First-principles data

We ran PET-OMAD-S (machine-learned potential) on rhombohedral MoN$_{2}$Y (#166) and found that its energy of formation is -1.13 eV per atom.
We ran DFT-PBEsol on orthorhombic Mg$_{4}$SSe$_{2}$Te (#40) and found that its mean electron mass is 0.21 electron masses.
We ran rVV10 on C18H8N4Te2 (C2/m) and found that its density of states within about 0.4 eV of the Fermi level is 0.155 states/eV per atom.
We ran SOGGA on hexagonal FeNa$_{6}$S$_{4}$ (#186) and found that its net moment is 0.36 μB per atom.
We ran DD-r2SCANH on monoclinic GeO$_{5}$Sc$_{2}$ (#15) and found that its calculated smallest direct gap is 7.538 eV.
When perovskite KMgF3 (Pm-3m) is calculated with SevenNet-l3i5 (machine-learned potential), the volume is 13.3 Å³ per atom. Experimentally, it has a volume of 12.70 Å³/atom (diffraction).
We ran MACE-MPA-0 (machine-learned potential) on monoclinic Ag$_{2}$CuSe (#12) and found that its bulk modulus is 60 GPa.
We ran WC on monoclinic ordered Hf$_{0.5}$Zr$_{0.5}$N (#12) and found that its density of states within about 0.4 eV of the Fermi level is 0.306 states/eV per atom.
We ran DFT (r2SCAN) on tetragonal Ba$_{2}$BiLuO$_{6}$ (#123) (P4/mmm order with 67% unlike pairs) and found that its energy relative to the Fm-3m order is 36.34 meV/atom.
We ran r2SCAN+rVV10 on orthorhombic B$_{4}$FeNi$_{7}$ (#35) and found that its calculated band gap is 0.00 eV.
We ran DFT (r2SCAN) on TiP-type AsHf (+1% biaxial strain in the (0001) plane) and found that its strain normal to the (0001) plane is -0.935 %.
We ran PET-OMAD-S (machine-learned potential) on rhombohedral Cd$_{6}$HgS$_{3}$Se$_{4}$ (#160) (remark: without LO-TO splitting) and found that its top optical phonon is 236 cm⁻¹.
We ran DFT-PBEsol on orthorhombic Fe$_{2}$Si$_{3}$Ti (#65) (remark: without LO-TO splitting) and found that its top optical phonon is 454 cm⁻¹.
We ran DFT-PBEsol on orthorhombic O$_{6}$V$_{2}$Zn (#38) and found that its volume is 14.9 Å³ per atom. Experiment gives O6V2Zn (C2) a volume of 11.07 Å³/atom (diffraction).
We ran PET-OMat-S (machine-learned potential) on YAg2Sb (P63/mmc) (remark: without LO-TO splitting) and found that its top optical phonon is 144 cm⁻¹.
When rhombohedral Al$_{2}$C$_{3}$V$_{5}$ (#166) is calculated with PET-OMat-S (machine-learned potential), the energy of formation is -0.55 eV per atom.
When orthorhombic ordered In$_{0.875}$Al$_{0.125}$P (#38) is calculated with r2SCAN+D3(BJ), the volume is 24.7 Å³ per atom.
When trigonal Al$_{2}$LuO$_{6}$Y (#164) (+2% uniaxial strain along [1-100]) is calculated with HSE06+BSE, the refractive index at 589 nm with excitons is 1.980.
We ran MS-PBEl on Ti4FeRh (P4/mmm) (-1.5% uniaxial strain along [110], other dimensions held) and found that its calculated band gap is 0.00 eV.
When orthorhombic GaPd$_{2}$Sc (#63) is calculated with DFT (r2SCAN), the density of states within about 0.2 eV of the Fermi level is 0.446 states/eV per atom.
When β-SeSn (#63) is calculated with r2SCAN+rVV10, the lattice constant a is 4.247 Å, the lattice constant b is 11.79 Å, the lattice constant c is 4.226 Å, the density is 6.203 g/cm³, the mean distance to the nearest neighbour is 2.703 Å and the shortest distance from Se to its first shell of neighbours is 2.703 Å. When SeSn (orthorhombic distorted rock salt, Pnma) is measured, the density is 6.18 g/cm³ (300 K).
We ran BEEF-vdW on tetragonal AgNiPt$_{4}$ (#123) (spins alternating (100) planes) and found that its net moment is 0.00 μB per atom.
We ran DFT (r2SCAN) on orthorhombic IrO$_{3}$Sr (#74) and found that its density of states within about 0.2 eV of the Fermi level is 0.744 states/eV per atom.
We ran CHGNet 0.3.0 (machine-learned potential) on trigonal CrO$_{8}$RbSe$_{2}$ (#147) and found that its shear modulus (Hill average) is 13.09 GPa, its Young's modulus (Hill average) is 32.87 GPa, its elastic constant C11 is 49.98 GPa, its elastic constant C12 is 17.37 GPa, its elastic constant C13 is 13.65 GPa and its elastic constant C33 is 25.13 GPa.
When monoclinic S$_{6}$SeSn$_{2}$Ta$_{2}$Te (#8) is calculated with DFT (r2SCAN), the density is 5.351 g/cm³, the mean distance to the nearest neighbour is 2.499 Å, the lattice constant a is 12.76 Å, the lattice constant b is 7.331 Å, the lattice constant c is 9.091 Å and the β of the conventional cell is 133.3 °.
When tetragonal NiPt$_{2}$Ta (#119) is calculated with DFT (r2SCAN), the bulk modulus is 271 GPa.
When SrAlB2O6 (R-3) (at 4 GPa) is calculated with r2SCAN+rVV10, the density of states within about 0.2 eV of the Fermi level is 0.774 states/eV per atom.
When tetragonal AlRh$_{2}$W (#123) is calculated with vdW-DF-cx, the density of states within about 0.2 eV of the Fermi level is 0.311 states/eV per atom and the mean Fermi velocity is 5.981 10⁵ m/s.
We ran PET-OMat-S (machine-learned potential) on cubic Cu$_{2}$MgY (#225) and found that its energy of formation is -0.20 eV per atom.
When triclinic C$_{24}$H$_{12}$F$_{6}$ (#2) is calculated with DD-RSH-CAM, the calculated band gap is 3.51 eV.
When monoclinic AgBaCrTe$_{3}$ (#11) (spins alternating (010) planes) is calculated with DFT (r2SCAN), the density is 6.377 g/cm³ and the mean distance to the nearest neighbour is 2.909 Å.
When ThBi (Pm-3m) is calculated with DFT (r2SCAN), the density of states within about 0.4 eV of the Fermi level is 0.907 states/eV per atom.